First-principles data

r²SCAN-L run on B2 AlRu in No. 221 finished: lattice constant a = 2.992 Å; vs expt.: a = 2.992 Å (quoted from Fleischer et al.)
r²SCANh run on malayaite (CaO5SiSn) finished: volume = 12.2 Å³/atom; vs expt.: volume = 12.16 Å³/atom (diffraction)
DFT (LDA) run on spinel FeO4V2 finished: bulk modulus = 215 GPa
HSEsol run on Ba2InSe5Sm in No. 36 (remark: 4f levels left out) finished: computed band gap = 1.94 eV
B3LYP run on orthorhombic InLaO3 finished: computed least direct gap = 4.41 eV
PBE0 run on B4La in No. 127 finished: volume = 11.1 Å³/atom; vs expt.: volume = 11.21 Å³/atom (diffraction)
DFT-r2SCAN run on CaC2-type BaO2, at the r2SCAN+D4 geometry (remark: of the electrons alone, at long wavelengths) finished: refractive index = 1.84, birefringence = 0.0727; vs expt.: refractive index = 1.775 (at 589 nm, middle principal value)
revPBE+D3 run on cubic O3Sc2 finished: static permittivity = 16.9; vs expt.: static permittivity = 14
PBE0 run on fluorite-type F2Pb (remark: of the electrons alone, at long wavelengths) finished: refractive index = 1.73, birefringence = 0.000; vs expt.: refractive index = 1.7599 (β, at 643.847 nm, 291.65 K)
DFT-HSE06 run on hexagonal FeGe finished: lattice constant a = 5.082 Å, lattice constant c = 4.221 Å; vs expt.: a = 5.003 Å (hexagonal, X-ray diffraction)
LAK run on C15 LaRu2 finished: net moment = 0.70 μB/atom
RPBE run on Ca2CuO3 in Immm finished: spin moment of Cu = 0.29 μB; vs expt.: ordered moment = 0.1 μB (for Cu, approximate value)
DFT-r2SCAN run on tetragonal F2Zn, after r2SCAN+rVV10 structural relaxation finished: electronic permittivity = 2.42
LAK run on cubic vacancy-ordered double perovskite I6Rb2Te finished: energy of formation = -0.83 eV/atom
revTPSS run on B2Co3Y in No. 191 finished: lattice constant a = 4.950 Å, lattice constant c = 2.985 Å; vs expt.: a = 5.02, c = 3.027 Å (polycrystal, X-ray diffraction)
BLYP run on CaO6Sr2W in No. 14 finished: computed band gap = 3.07 eV; vs expt.: band gap = 3.51 eV (double perovskite, powder, optical gap quoted from earlier work)
rVV10 run on chalcopyrite CdP2Sn in No. 122 finished: volume = 26.5 Å³/atom
MS2 run on hexagonal close-packed Lu finished: longitudinal speed of sound = 3.08 km/s, transverse speed of sound = 1.83 km/s, Debye temperature = 199 K; vs expt.: longitudinal speed of sound = 2.765 km/s (293 K), transverse speed of sound = 1.574 km/s (293 K), Debye temperature = 183 K (calorimetric)
DFT-HSE06 run on B4O7Sr in No. 31 finished: computed least direct gap = 9.57 eV
optB86b-vdW run on cubic GaN finished: volume = 11.6 Å³/atom; vs expt.: GaN (P63mc): volume = 11.52 Å³/atom (diffraction)
PBE+U run on chalcopyrite As2GeMn finished: lattice constant a = 5.961 Å, lattice constant c = 11.276 Å
DFT-PBEsol run on zircon-type O4VY finished: electronic permittivity = 4.30
LDA+U run on rock-salt TmTe in Fm-3m, 4f electrons in the valence finished: bulk modulus = 46 GPa; vs expt.: bulk modulus = 46 GPa
DFT-PBEsol run on Bi12TiO20 in I23 finished: bulk modulus = 60 GPa